| Formula | Space group | Case | Functional | Remark | Result | experiment |
|---|---|---|---|---|---|---|
| Pb2SSe | Pmm2 | at 1.5 GPa | rVV10 | - | relative enthalpy ΔH vs. the P4/nmm polymorph 3.57 meV/atom | - |
| Pb2STe | P4/mmm | - | HSEsol | - | computed band-gap energy 0.47 eV | - |
| Ga3NP2 | P3m1 | - | DFT (PBE) | - | lattice parameter a 3.690 angstrom; c lattice constant 9.041 angstrom; calculated density 4.441 g/cm^3; average nearest-neighbour interatomic distance 2.180 angstrom | - |
| Ti2P4Te | P-6m2 | on the lattice of Ti2P4Se | PW91 | - | DOS within ~0.2 eV of E_F 0.510 states/eV per atom | - |
| thulium vanadate | I4_1/amd | +1% uniaxial strain along [110] | DFT (PBE) | doubtful: the gap is so narrow that the bands may be inverted | average electron effective mass 7.23 m₀ | - |
| ZrNbN2 | P-6m2 | - | DFT-LDA | - | DOS within ~0.2 eV of E_F 0.370 states/eV per atom; mean Fermi speed 4.420 10⁵ m/s | - |
| LaCuOSe | P4/nmm | - | DFT (PBEsol) | - | lowest zone-center optical phonon frequency (negative if imaginary) 57.45 1/cm; mean electronic dielectric constant ε_∞ 8.373; long-wavelength refractive index n_∞ averaged over polarisation directions 2.894 | - |
| WC-type tantalum nitride | - | +2.4% uniaxial strain along [1-100] | DFT (PBEsol) | - | mean transverse strain ε_trans -0.475 % | - |
| Zn2Ga2S5 | P-3m1 | - | PBE+D3(BJ) | - | average volume per atom 17.4 A^3/atom | - |
| CsTi2CP | P4mm | - | PET-OMAD-S (machine-learned potential) | - | lowest zone-center optical phonon frequency (negative if imaginary) 57.92 1/cm | - |
| Sn3As2 | Pn-3m | at 1.5 GPa | DFT (PBEsol) | doubtful: the k-mesh, or the interpolation on it, may be too coarse | DOS within ~0.2 eV of E_F 0.289 states/eV per atom | - |
| seifertite (SiO2) | Pbcn | - | DFT (PBE) | - | ΔH_f -2.56 eV/atom | SiO2 (P3121): formation enthalpy = -3.147 eV/atom (298 K, Kubaschewski thermochemical tables) |